Computed values

formula & symmetry & system & experiment & theory & remark & result \\
\hline
alpha-titanium monoxide & - & -2% biaxial strain in the (001) plane & - & GFN1-xTB (tight binding) & doubtful: it relaxed to a cell whose proportions differ from the given one's by over 8% & D(E) averaged from about 0.2 eV below to about 0.2 eV above E$_F$ 1.290 states/eV per atom; energy difference ΔE with respect to the unstrained lattice 5.405 meV atom⁻¹; mean in-plane stress σ$_∥$ (positive = tensile) -4.207 GPa \\
Sn$_3$PbS$_2$Se$_2$ & - & 2D slab, +1.5% biaxial strain in its plane & - & DFT (r2SCAN) & doubtful & electron affinity 3.27 eV \\
tetragonal Co$_4$NiSi$_{10}$ & I4/mmm & - & - & DFT-PBEsol & - & theoretical band gap 0.00 eV \\
Zn2SSe & P3m1 & -0.75% biaxial strain in the (0001) plane & - & DFT (LDA) & without LO-TO splitting & maximum zone-center phonon frequency (no LO-TO splitting) 315 1/cm \\
orthorhombic strontium titanate & Amm2 & -1.5% uniaxial strain along [001] & unstrained SrTiO3 (Pm-3m): volume 11.91 Å³/atom (diffraction) & rigid-ion Morse (force field) & doubtful & atomic volume 12.0 Å³ per atom \\
orthorhombic Pd$_3$Au$_3$Sn$_2$ & Pmm2 & at 8 GPa & - & DFT-PBEsol & - & D(E) averaged from about 0.2 eV below to about 0.2 eV above E$_F$ 0.376 states/eV per atom \\
fluorite-type cobalt disilicide & - & at 2 GPa & CoSi2 (Fm-3m) at ambient pressure: melting point 1599 K & DFT (r2SCAN) & - & D(E) averaged from about 0.2 eV below to about 0.2 eV above E$_F$ 0.318 states/eV per atom; mean magnitude of the group velocity on the Fermi surface 7.927 10⁵ m/s; melting point 1911 K \\
cubic RuCo & Pm$\bar{3}$m & - & - & SCAN & doubtful & enthalpy of formation 0.22 eV/atom \\
ferroelectric orthorhombic zirconia & - & -3% biaxial strain in the (001) plane, other dimensions held & ZrO2 (phase not stated): band gap 5.8 eV (gate oxide) & HSE06@PBE & - & theoretical band gap 5.96 eV \\
4H-tin disulfide & P6$_3$mc & - & band gap 2.22 eV (4-layer polytype, optical absorption) & PBE+D3(BJ) & - & theoretical band gap 1.08 eV \\
tetragonal Ni$_{11}$Ge$_2$Te$_4$ & P4mm & +2% biaxial strain in the (001) plane, other dimensions held & - & rVV10 & - & mean nearest-neighbour distance 2.532 Å; minimum first-shell distance around Te 2.539 Å; longest Te bond length in the first coordination shell 2.712 Å \\
Cs2Ag4Cl4IBr & Pm & - & - & DFT-PBEsol & - & theoretical band gap 2.08 eV \\
Sr2ZrRuO6 & C2/m & -0.75% uniaxial strain along [100] & - & DFT-PBEsol & - & D(E) averaged from about 0.2 eV below to about 0.2 eV above E$_F$ 0.258 states/eV per atom; spin polarization near E$_F$ -94.83 %; maximum site-projected spin moment 1.060 μB; energy difference ΔE with respect to the unstrained lattice 0.452 meV atom⁻¹; σ (uniaxial, tension positive) -1.451 GPa \\
hexagonal Ti$_3$Pt$_3$GeSi$_2$ & P$\bar{6}$ & on the lattice of Ti3Co3GeSi2 & - & DFT-PBE & - & theoretical band gap 0.00 eV \\
orthorhombic neodymium oxybromide & Cmme & +1.5% uniaxial strain along [100] & - & DFT (r2SCAN) & - & theoretical band gap 1.78 eV \\
trigonal W$_2$Mo$_2$SSe$_7$ & P3m1 & - & - & GFN1-xTB (tight binding) & - & theoretical lowest direct bandgap 0.605 eV \\
tetragonal Ge$_9$Si & I$\bar{4}$m2 & -1.2% biaxial strain in the (001) plane & - & GFN1-xTB (tight binding) & - & atomic volume 23.8 Å³ per atom \\
tetragonal SnSi$_2$ & I$\bar{4}$m2 & +1.6% biaxial strain in the (110) plane, other dimensions held & - & PET-MAD-S 1.6 (machine-learned potential) & without LO-TO splitting & maximum zone-center phonon frequency (no LO-TO splitting) 425 1/cm \\
LiFePO4 & I-4 & spins ferromagnetic & LiFePO4 (Pnma): volume 10.40 Å³/atom (293 K, diffraction) & DFT (r2SCAN) & - & atomic volume 11.9 Å³ per atom \\
SnGeSe2 & R-3m & +1% biaxial strain in the (0001) plane & - & DFT-PBEsol & - & theoretical band gap 0.00 eV \\
PtS2 & - & sheet & - & DFT (LDA) & without LO-TO splitting & maximum zone-center phonon frequency (no LO-TO splitting) 342 1/cm \\
trigonal Ti$_2$ZrCN$_2$ & P3m1 & - & - & DFT-PBEsol & - & D(E) averaged from about 0.2 eV below to about 0.2 eV above E$_F$ 0.371 states/eV per atom \\
monoclinic Sn$_3$Ge$_5$ & Pm & at 1 GPa & - & DFT (r2SCAN) & - & longest Sn bond length in the first coordination shell 2.783 Å; relative change in volume ΔV/V$_0$ -1.676 % \\
AgIn & Fd-3m & - & - & DFT (LDA) & - & enthalpy of formation 0.10 eV/atom \\